rock-salt NaF in Fm-3m, no. 225, [001], [110] shear strain component = +3%; PBE0@PBE; calculated Eg (direct): 8.917 eV; vs experimental value: unstrained NaF (Fm-3m): band gap = 11.9 eV
ScPb2NbO6 in Pmm2, no. 25, ε_biax = -3% in the (010) plane; mBJ; calculated Eg (direct): 2.854 eV; vs experimental value: unstrained ScPb2NbO6 (alloy, Pm-3m): band gap = 3.2 eV (optical absorption edge)
beta-Si3N4; GGA-PBEsol; calculated Eg (direct): 4.380 eV; vs experimental value: Si3N4 (Fd-3m): band gap = 5.05 eV
4H-SiC in P63mc, no. 186, +2% uniaxial strain parallel to [0001]; HSE; calculated Eg (direct): 4.346 eV; vs experimental value: unstrained SiC (cubic, F-43m): smallest direct gap = 6.0 eV (300 K)
wurtzite CdSe in P63mc; B3PW91; calculated Eg (direct): 1.793 eV; vs experimental value: band gap = 1.73 eV (wurtzite, at Γ)
cubic K2SnCl6 in Fm-3m, +0.75% biaxial strain in the (001) plane; PBE+D3(BJ); calculated Eg (direct): 2.441 eV
zinc-blende MnN; WC (remark: doubtful: the gap is so narrow that the bands may be crossed or inverted); calculated Eg (direct): 0.404 eV
ordered Sc0.25In0.25Al0.25Ga0.25N in Imma, no. 74, +1.6% equibiaxial strain in (010), other strain components zero; r²SCAN; calculated Eg (direct): 2.526 eV
KNaGeAs2 in Ima2, no. 46, -1.5% equibiaxial strain in (001), other strain components zero; HSE06@PBE; calculated Eg (direct): 1.351 eV
m-HfO2; HSE06@PBE; calculated Eg (direct): 5.970 eV; vs experimental value: smallest direct gap = 5.61 eV (monoclinic, powder, 300 K, diffuse reflectance)
rock-salt ZnO in Fm-3m, no. 225, +2% equibiaxial strain in (111), other strain components zero; PBE0@PBE; calculated Eg (direct): 3.626 eV; vs experimental value: unstrained ZnO (wurtzite, P63mc): band gap = 3.37 eV
GeBi4Te7 in P-3m1, no. 164, ε_biax = +2% in the (0001) plane; HSE06@PBE (remark: doubtful: the step to a band edge, which was taken from another method's bands, may not hold here); calculated Eg (direct): 0.527 eV; vs experimental value: unstrained GeBi4Te7 (P-3m1): band gap = 0.21 eV (electrical resistivity)
ordered Mg0.25Cd0.25Zn0.5Te in Cm, no. 8; GLLB-SC; calculated Eg (direct): 2.082 eV
ZrCl4 in P2/c, no. 13, [010], [001] shear strain component = +2.25%; DFT-LDA; calculated Eg (direct): 3.239 eV
LaAlO3 in Imma, no. 74; HSE06@PBE; calculated Eg (direct): 5.673 eV; vs experimental value: LaAlO3 (perovskite, R-3c): band gap = 5.6 eV
SiSSe in P3m1, no. 156; PBE+D3(BJ); calculated Eg (direct): 1.445 eV
PbBrI, sheet; HSEsol; calculated Eg (direct): 3.781 eV
NaCl-type RbI, at a pressure of 1 GPa; RPBE; calculated Eg (direct): 4.109 eV; vs experimental value: RbI (Fm-3m) at ambient pressure: band gap = 6.37 eV
wurtzite GaAs in P63mc, no. 186; HSE06@PBE; calculated Eg (direct): 0.831 eV; vs experimental value: GaAs (zincblende, F-43m): band gap = 1.42 eV (300 K, spectroscopic ellipsometry)
ordered Sn0.0625Si0.4375Ge0.5 in Cm, no. 8, ε_biax = +1.2% in the (100) plane; r²SCAN; calculated Eg (direct): 0.515 eV
ZrSi2N4 in Pm, no. 6; GGA-PBE; calculated Eg (direct): 2.225 eV
ordered MoS1.5Se0.5 in C2/m, no. 12, ε_biax = +1.6% in the (100) plane; GFN1-xTB (tight binding); calculated Eg (direct): 1.551 eV
SnSrHf2O6 in P4/mmm, no. 123, at a pressure of 12 GPa; rVV10; calculated Eg (direct): 3.143 eV
rhombohedral GeTe; GGA-PBEsol; calculated Eg (direct): 0.494 eV
Ga3Se2S, two-dimensional structure, isotropic in-plane strain of -1.5%; HSE06@PBE; calculated Eg (direct): 3.199 eV
As2S3, sheet; HSE06@PBE; calculated Eg (direct): 3.202 eV
Ge2HfN4 in Pm; r²SCAN; calculated Eg (direct): 2.114 eV
CdSnO2 in P4/nmm, no. 129; HSEsol; calculated Eg (direct): 1.935 eV
AlIn5N6 in P31m; HSE06@PBE; calculated Eg (direct): 1.051 eV
α-NaOH, -1.5% uniaxial strain parallel to [100]; WC; calculated Eg (direct): 2.796 eV
ordered W0.5Mo0.5O3 in P4/n, no. 85, -1% uniaxial strain parallel to [100]; GGA-PBE; calculated Eg (direct): 0.734 eV
YAlN2 in C2/m; HSE06@PBE; calculated Eg (direct): 3.093 eV